- Li2SrTaNbO7 in Cmmm: PBEsol (remark: doubtful) hole mass (harmonic mean over directions) 1.552 m_e
- AlTaCl₈ (aluminum tantalum chloride) in No. 3: PET-OMat-S+D3(BJ) (machine-learned potential) volume 28 Å³ per atom
- 8H-silicon carbide, under biaxial strain of +2% in the (0001) plane: PBEsol volume 11 Å³ per atom; vs experimental value: unstrained SiC (8-layer polytype, P63mc): volume = 10.34 Å³/atom (diffraction)
- CdPb₃STe₃ in No. 25: PET-MAD-S 1.6 (machine-learned potential) lowest optical phonon at the zone centre (negative if imaginary) -27.79 cm⁻¹
- NaZnHBr2 in Pmmm, at 10 GPa: MACE-MPA-0 (machine-learned potential) volume 17 Å³ per atom
- In₂BPAs₂ in No. 119: PET-OMat-S+D3(BJ) (machine-learned potential) elastic constant C44 40.30 GPa, Poisson's ratio (Hill average) 0.303, Vickers hardness (empirical estimate) 4.968 GPa, longitudinal speed of sound in a polycrystal 4.691 km/s, transverse speed of sound in a polycrystal 2.493 km/s, elastic Debye temperature 295.9 K
- SrBaMg₄Sb₄ (strontium barium magnesium antimonide) in No. 10: HSE06 theoretical smallest direct gap 1.432 eV
- TiTa6 in R-3: PET-OMat-S (machine-learned potential) (remark: without LO-TO splitting) highest zone-center phonon 167 cm⁻¹
- ordered GaP₀.₂₅Sb₀.₇₅ in No. 25: PET-OMAD-S (machine-learned potential) formation energy -0.2 eV per atom
- cubic lithium sulfide: PBE volume 16 Å³ per atom; vs experimental value: volume = 15.62 Å³/atom (diffraction)
- RhCo in Imma: PBEsol magnetic moment 1.1 μB per atom
- BaNi2As4 in Fddd: PBE formation energy -0.5 eV per atom
- ordered Sn₀.₅Ge₀.₅Se in No. 31, under biaxial strain of -1.5% in the (010) plane: LDA energy relative to the unstrained cell 3.519 meV/atom, mean in-plane stress, positive in tension -1.576 GPa
- W2SSe3 in P3m1, -0.75% uniaxial strain along [1-100]: r2SCAN+D3(BJ) volume 20 Å³ per atom
- WPF in No. 187: PW91 (remark: doubtful: it includes the strain energy of another functional's geometry) formation energy -0.4 eV per atom
- CSn5 in Imm2, at 2 GPa: PBEsol density of states within about 0.2 eV of the Fermi level 0.160 states/eV per atom
- ordered CdI₁.₅Cl₀.₅ in No. 166, under biaxial strain of -0.8% in the (0001) plane: PBE+D3(BJ) strain normal to the (0001) plane 0.618 %
- TaNbVN₃ (tantalum niobium vanadium nitride) in No. 174: PET-OMat-S (machine-learned potential) formation energy -1.0 eV per atom
- antimony trisulfide (Sb₂S₃), nanosheet: LDA electron affinity 4.5 eV
- AlBiFe₂O₆ (aluminum bismuth iron oxide) in No. 146, +0.75% [0001] uniaxial strain: PBEsol volume 11 Å³ per atom
- γ′-tetranickel nitride: PBEsol largest spin moment on one atom 0.640 μB
- intermetallic Fe₂Co₃Ni₃ in No. 115, under biaxial strain of -2.4% in the (001) plane: PBE volume 11 Å³ per atom
- theta-alumina in No. 12, -1.6% [010] uniaxial strain: LDA electron effective mass 0.40 electron masses
- intermetallic FeNi₅ in No. 164: PBE theoretical band gap 0.0 eV